Crystal & Space group & Case & Functional & V/N [Å3/atom] & observed \\
\hline
C22H10Cl4N2 & P-1, #2 & external pressure of 6 GPa & r2SCAN+rVV10 & 10 & C22H10Cl4N2 (P-1) at ambient pressure: volume = 12.57 Å³/atom (174 K, diffraction) \\
Au2CdSnS4 & Pmn2_1, #31 & - & DFT-PBEsol & 24 & - \\